HSE06 predicts that SnPb$_2$SiP$_4$ (space group I$\bar{4}$) has a calculated band gap of 0.42 eV.
Measurements on unstrained MgGeO3 (Pbca) find an optical gap of 5.68 eV (polycrystal, 295 K, diffuse reflectance). SCAN0 predicts that MgGeO$_3$ (space group P2$_1$/m) (+3% [010] uniaxial strain, lateral dimensions fixed) has a calculated band gap of 5.94 eV.
HSE06 predicts that spinel CdIn2O4 (space group Fd-3m) has a calculated band gap of 2.52 eV.
r²SCAN predicts that TaLuO$_4$ (space group Cmc2$_1$) (+3% [001] uniaxial strain, lateral dimensions fixed) has a calculated band gap of 3.97 eV.
LDA gives TiSTe (space group P3m1) (+3.6% biaxial strain in the (0001) plane, other dimensions held) a calculated band gap of 0.00 eV.
DD-r2SCANH gives BiLi$_9$Sb$_2$ (space group Immm) (remark: doubtful: the step to a band edge, which was taken from another method's bands, may not hold here) a calculated band gap of 1.41 eV.
MS2 gives ScBiCl$_6$ (space group R$\bar{3}$) a calculated band gap of 3.27 eV.
B1WC gives Ga$_2$In$_3$P$_2$As$_3$ (space group Cm) a calculated band gap of 1.01 eV.
LDA (VWN) gives RhPtW$_6$ (space group P4/mmm) (at a pressure of 4.5 GPa) a calculated band gap of 0.00 eV.
HSE06 gives V$_2$Er (space group P6/mmm) a calculated band gap of 0.00 eV.
r²SCAN gives Sn$_2$CuAuNi$_8$ (space group P3m1) a calculated band gap of 0.00 eV.
M05-2X gives CSi$_5$ (space group C222) (biaxially strained by +4.5% in the (010) plane) a calculated band gap of 2.25 eV.